Calculated properties

[HSE06@PBE] orthorhombic Al3PAs2 [Imm2], -1.5% uniaxial deformation along [010]: calculated band gap = 2.0 eV
[GGA-PBEsol] cubic strontium titanium oxide, applied [110]–[001] shear of +0.75%: strain energy Es = 0.218 meV/atom, σ_shear = 0.855 GPa
[PET-OMat-S (machine-learned potential)] α-CsSb [P212121]: cell volume per atom = 50 Å^3/atom; vs lab value: volume 46.16 Å³/atom (diffraction)
[PBE+D3(BJ)] MgCdSn2Se4 [Cmmm]: N(E) within ~0.2 eV of EF = 0.145 states/eV per atom
[HSE] rhombohedral InAlO3 [R3c], lattice parameters set to GaAlO3 values: calculated band gap = 4.5 eV
[PET-OMat-S (machine-learned potential)] rhombohedral FeNi4S8 [R-3m] (remark: without LO-TO splitting): ω_max(Γ) = 344 1/cm
[MACE-MPA-0 (machine-learned potential)] KHgAs3O6 [R3]: stiffness matrix element C44 = 4.70 GPa, Poisson's ratio (Voigt–Reuss–Hill average) = 0.408, speed of sound (longitudinal, polycrystalline) = 2.582 km/s, transverse sound velocity vt of the polycrystalline aggregate = 1.017 km/s, Debye temperature from elastic constants = 125.4 K
[MACE-MPA-0 (machine-learned potential)] cubic LiLu4AlS8 [F-43m]: isotropic shear modulus μ (Hill approximation) = 27.03 GPa, Young's modulus (Voigt–Reuss–Hill average) = 70.05 GPa, stiffness matrix element C11 = 86.19 GPa, stiffness matrix element C12 = 42.62 GPa, stiffness matrix element C44 = 31.23 GPa
[GGA-PBEsol] In6GaTe6Se [R3m], -1% biaxial strain in the (0001) plane: N(E) within ~0.4 eV of EF = 0.397 states/eV per atom, ⟨σ∥⟩ (tension positive) = -0.680 GPa
[PBE+D3(BJ)] SnSSe [C2/m]: cell volume per atom = 24 Å^3/atom
[MACE-MPA-0 (machine-learned potential)] rhombohedral BeHgS2 [R3m]: cell volume per atom = 20 Å^3/atom
[rev-vdW-DF2] trigonal Hf2SSe2Te [P3m1], under 1 GPa: N(E) within ~0.2 eV of EF = 0.169 states/eV per atom
[GGA-PBEsol] monoclinic GaAl5N6 [Pm] (remark: doubtful): conduction-band effective mass = 0.37 m0
[PET-OMat-S (machine-learned potential)] NiAs-type nickel monosulfide, biaxially strained by +1.2% in the (11-20) plane (remark: without LO-TO splitting): ω_max(Γ) = 265 1/cm; vs lab value: unstrained NiS (R3m): highest zone-centre phonon 370 cm⁻¹ (Raman)
[r²SCAN] hexagonal MgCo6Ge3Si3 [P-6m2], biaxially strained by +2.4% in the (0001) plane: N(E) within ~0.4 eV of EF = 0.418 states/eV per atom
[PBE+D3(BJ)] monoclinic CdZnP2S6 [C2], biaxially strained by -2% in the (001) plane: orientationally averaged effective hole mass (harmonic average) = 0.784 m0, strain energy Es = 7.902 meV/atom, ⟨σ∥⟩ (tension positive) = -3.035 GPa
[PET-MAD-S 1.6 (machine-learned potential)] C49 zirconium disilicide: cell volume per atom = 17 Å^3/atom; vs lab value: volume 16.71 Å³/atom (diffraction)
[GGA-PBEsol] trigonal HfTaNb2N4 [P3m1]: ΔHf = -1.4 eV atom⁻¹
[LDA] orthorhombic WSi2C3 [Imm2]: N(E) within ~0.2 eV of EF = 0.481 states/eV per atom
[LAK] orthorhombic LiFeH4 [Cmmm] (remark: doubtful: it includes the strain energy of another functional's geometry): ΔHf = 0.1 eV atom⁻¹
[GGA-PBE] trigonal HfMoN2 [P-3m1] (remark: without LO-TO splitting): ω_max(Γ) = 540 1/cm
[GGA-PBE] tetragonal BaCaTiSnO6 [I-4]: volumetric mass density = 5.572 g/cc, average distance from each atom to its closest neighbor = 2.126 angstrom, unit-cell parameter a = 5.670 angstrom, cell length c = 8.158 angstrom, average distance from the Ba site to its 12 nearest neighbors = 2.868 angstrom
[r²SCAN] hexagonal MoCo3 [P-6m2], lattice parameters set to MoRu3 values: calculated band gap = 0.0 eV
[HSE06@PBE] Sb2Se3 [Pnma]: calculated band gap = 1.2 eV; vs lab value: band gap 1.2 eV (orthorhombic)
[r²SCAN+D3(BJ)] calcite lutetium borate, biaxially strained by -2% in the (0001) plane: orientationally averaged effective hole mass (harmonic average) = 1.310 m0
[GGA-PBEsol] CoAl4 [I4/m]: N(E) within ~0.2 eV of EF = 0.477 states/eV per atom
[rev-vdW-DF2] monoclinic CdSn2GeO4 [Cm]: conduction-band effective mass = 0.90 m0
[PBE+D3(BJ)] rhombohedral NbReS2Se2 [R3m], biaxially strained by +2% in the (0001) plane: strain energy Es = 9.160 meV/atom, ⟨σ∥⟩ (tension positive) = 3.877 GPa
[GGA-PBE] cubic TaAl2 [Fm-3m]: cell volume per atom = 20 Å^3/atom
[HSE] W2MoS4Se2, sheet (remark: doubtful): electron affinity χ = 3.9 eV
[GW (G0W0@PBE)] rhombohedral Cu2Se (cuprous selenide) [R-3m]: calculated band gap = 0.3 eV; vs lab value: Cu2Se (phase not stated): band gap 1.4 eV (300 K, indirect)
[r²SCAN] trigonal CdHgBe2S4 [P3m1]: ΔHf = -0.7 eV atom⁻¹